DFT results

- NdNiSi3 (space group Cmmm): r2SCAN, harmonic lowest zone-center optical phonon frequency from r2SCAN (imaginary modes shown as negative) 68 cm^-1, highest zone-centre mode frequency from r²SCAN, neglecting LO–TO splitting 478 cm^-1, lowest wavenumber of the cell-doubling phonons calculated with r2SCAN (negative if imaginary) 25 cm^-1, largest imaginary phonon frequency (r2SCAN, given as negative, 0 if none) 0 cm^-1, r²SCAN maximum phonon frequency ω_max 478 cm^-1, average phonon frequency ⟨ω⟩ calculated with r2SCAN 235 cm^-1
- BaIn2P2 (space group P21/m): r2SCAN+rVV10 density 5.24 g/cc, energy above the convex hull of competing phases -15 meV atom⁻¹, cohesive energy of the solid 3.69 eV atom⁻¹
- rhombohedral Rh3In2S2 (space group R-3m): r2SCAN+rVV10 net magnetic moment μ 0.00 Bohr magnetons per atom
- tetragonal KAuSe2 (space group P4/mbm): r2SCAN volume 27.8 Å³ per atom [experiment: volume 27.16 Å³/atom (diffraction)]
- AsSe2 (space group C2): HSE06 calculated smallest direct band-gap energy Eg,dir 1.89 eV
- W2C (space group Pbcn): Eliashberg theory (on r2SCAN's linear response, with PBEsol's spin-orbit correction) r2SCAN electronic specific heat coefficient γ, including any spin-orbit correction 6.30 mJ/(mol K²), r2SCAN superconducting critical temperature from the anisotropic Eliashberg equations with any spin–orbit coupling (SOC) correction applied 8.1 K, dimensionless e-ph coupling constant 0.82, isotropic Migdal–Eliashberg critical temperature 7.9 K, relative spread of the superconducting gap over the Fermi surface (r2SCAN, with any SOC correction) 22 %, London magnetic penetration depth of the defect-free crystal (r2SCAN plus any SOC correction) 61 nm [experiment: W2C (cubic): superconducting temperature 5.2 K]
- monoclinic Sc2Hf2N3 (space group C2/m), (101)-oriented surface: r2SCAN workfunction 2.58 eV
- hexagonal SrNi3Ga2 (space group P6/mmm): r2SCAN λ × mean-squared phonon energy from r2SCAN (SOC correction included, if any) 57 meV², r2SCAN logarithmically averaged phonon energy ħω_log, with the spin-orbit coupling correction if any 14.2 meV
- Ni3Sn-type MoRh3: r2SCAN, from the optical spectrum Drude plasma frequency 4.89 eV
- Cd4TeS3 (space group Pmn21): HSEsol net magnetic moment μ 0.00 Bohr magnetons per atom
- Sc2WC2 (space group C2/m): PBEsol net magnetic moment μ 0.00 Bohr magnetons per atom
- rhombohedral Ca10Al6Ge9 (space group R-3m): r2SCAN with the gap of HSE06, with independent particles imaginary part of the film's refractive index at 193 nm 2.05, index of refraction of the film at 193 nm 1.02
- monoclinic SrCaCoN2 (space group C2/m), (20-1)-oriented surface: r2SCAN workfunction 2.39 eV
- pyrochlore Lu2Pt2O7: r2SCANh (remark: without LO-TO splitting) highest Γ-point phonon frequency 737 cm^-1
- monoclinic GaAlS3 (space group Cc): ensemble Monte Carlo (on r2SCAN's valleys corrected by HSE06) electron vd (100 kV/cm) 0.70 10⁷ cm/s
- orthorhombic SrPdIn (space group Pnma): anisotropic Eliashberg theory in r2SCAN r2SCAN superconducting critical temperature from the anisotropic Eliashberg equations with any spin–orbit coupling (SOC) correction applied 0.0 K
- Sn3Se3S (space group P21/m): r2SCAN volume 27.2 Å³ per atom
- BiAlTeCl4 (space group I-4): r2SCAN calculated smallest direct band-gap energy Eg,dir 2.47 eV
- La5Au2 (space group C2/c): r2SCAN bulk modulus B0 37 GPa
- cubic NaCu6ScO8 (space group Pm-3): r2SCAN+U volume 10.3 Å³ per atom
- monoclinic CuBTeS (space group Cc): HSE06 calculated band gap 1.74 eV
- monoclinic Cu2ZnSnTe3Se (space group Cm): r2SCAN+rVV10 net magnetic moment μ 0.00 Bohr magnetons per atom
- orthorhombic Ba3Ag3Zn (space group Cmcm): phonons alone in r2SCAN, at 300 K electronic mean free path ℓ at T = 300 K calculated with r²SCAN 3.1 nm
- trigonal TiV3Ga2C2 (space group P3m1): r2SCAN volume 12.2 Å³ per atom
- LaFeRhSi2 (space group P4/nmm): r2SCAN rigidity modulus 76 GPa, modulus of elasticity 187 GPa
- La2GaN3 (space group C2/c): HSE06 with spin-orbit coupling where it matters, averaged at 300 K, over all directions average hole effective mass (HSE06) 1.01 m0
- pseudobrookite Ga2TiO5: HSE06 calculated band gap 4.63 eV
- rhombohedral scandium(III) telluride (space group R-3c): HSE06 calculated smallest direct band-gap energy Eg,dir 1.16 eV, calculated band gap in the presence of spin-orbit coupling 0.77 eV
- cubic Mg3Rh4Al (space group Im-3m): time-dependent r2SCAN main EELS peak energy (TDDFT) 21.8 eV
- scheelite-type yttrium arsenate: HSE06 calculated smallest direct band-gap energy Eg,dir 6.14 eV, calculated band gap in the presence of spin-orbit coupling 6.13 eV
- rhombohedral K4HgP2 (space group R-3m): Boltzmann equation in r2SCAN+rVV10 coherence fraction κC/(κP + κC) at 300 K from r2SCAN BTE calculations 7.46 %, ratio of κL in the most conductive direction to that in the least conductive at 300 K (Boltzmann transport, r²SCAN) 1.03, minimum principal component of κph(300 K) from the BTE at the r²SCAN level 1.45 W m⁻¹ K⁻¹, r2SCAN BTE mode-averaged phonon linewidth normalized by frequency at 300 K 3.81 %, isotropically averaged lattice contribution to the thermal conductivity at 300 K (vdW-corrected r2SCAN) 1.47 W m⁻¹ K⁻¹
- tetragonal YIr2Si2 (space group I4/mmm): r2SCAN density 10.73 g/cc, energy above the convex hull of competing phases -95 meV atom⁻¹, cohesive energy of the solid 6.72 eV atom⁻¹, N(EF) 0.35 per eV per atom